Simulation summary

[HSE12s] (1 0 0)-oriented PbTi2O5 surface (Pmmn), 5.6 Å film: computed band gap = 4.2 eV
[MVS] Al4Se4TeS (Pmm2): computed band gap = 3.3 eV
[HSE] Pt4Ag2SeS5 (Cm): computed band gap = 1.0 eV
[BEEF-vdW] Sr5Sn2 (C2/c): computed band gap = 0.0 eV
[HISS+SOC] (1 1 0)-oriented TiPt2Al surface (P4/mmm), 4.0 Å film: computed band gap = 0.0 eV
[HSE] Mg12Ag2AlGa (Cmmm): computed band gap = 0.0 eV
[HISS] (0 0 1)-oriented Ag2SeO4 surface (Fddd), 15.7 Å film: computed band gap = 3.4 eV
[r2SCAN+rVV10] Ti5In2Bi (Fmmm): computed band gap = 0.0 eV
[HSE] (0 1 0)-oriented LaPdCuSn2 surface (P21/m), 11.1 Å film: computed band gap = 0.0 eV
[N12] Co3Ni2 (R-3m): computed band gap = 0.0 eV
[GGA-PBEsol] BePbSb2 (I-42d): computed band gap = 0.0 eV
[BLYP] (0 0 1)-oriented TaTi2O6 surface (P42/mnm), 13.4 Å film: computed band gap = 0.0 eV
[r²SCAN] MoNi2 (I4/mmm), (001) surface, 10.7 Å film: computed band gap = 0.0 eV
[HISS] FeRh2Al8, (001)-oriented slab, about 11 Å thick (on the ordered crystal's own axes), with In for the outermost Al: computed band gap = 0.0 eV
[HSE] CrP, (100) film, about 9 Å thick, with Mo for the outermost Cr: computed band gap = 0.0 eV
[HSE] (1 0 0)-oriented Mg2Rh2Al surface (P4/mbm), 6.3 Å film: computed band gap = 0.0 eV
[HLE16] In2AlGaSe4 (P1): computed band gap = 0.9 eV
[GGA-PBEsol] (0 1 0)-oriented CdGa4Bi4S surface (R3m), 8.9 Å film: computed band gap = 0.5 eV
[LDA] (0 0 1)-oriented Pt7Ag5 surface (C2/m), 20.6 Å film: computed band gap = 0.0 eV
[HSE] Mg2Pb3Se3TeS (Imm2): computed band gap = 1.2 eV
[HSE] (11-20)-oriented MgCdS2 surface (R3m), 6.1 Å film: computed band gap = 3.3 eV
[HSE] HfPtNiIn (F-43m), (110) surface, 4.5 Å film: computed band gap = 0.0 eV
[HSE12] (0 1 0)-oriented Ni2InTe surface (Pbcm), 10.2 Å film: computed band gap = 0.0 eV
[rVV10] Li2S (Pnma), (010) surface, 9.4 Å film: computed band gap = 3.0 eV
[HSE] TaNb2Mo2W6 (Cm): computed band gap = 0.0 eV
[HSE] Ta8V8Fe5Co3 (P422): computed band gap = 0.0 eV
[HSE] (1 0 0)-oriented AgInS2 surface (Pna21), 3.5 Å film: computed band gap = 3.1 eV [observed: bulk AgInS2 (Pna21): band gap = 1.98 eV (300 K, polarized electroreflectance)]
[HISS] RhPdAs, (10-10) film, about 11 Å thick (on the ordered crystal's own axes), with Ni for the outermost Pd: computed band gap = 0.0 eV
[B3LYP] KCrTe2 (R-3m): computed band gap = 1.2 eV
[HSE] Au3GaSn (P21/m): computed band gap = 0.0 eV
[HSE] LaYMg6 (P4/mmm): computed band gap = 0.0 eV
[r²SCAN] Pd2Au (C2/c): computed band gap = 0.0 eV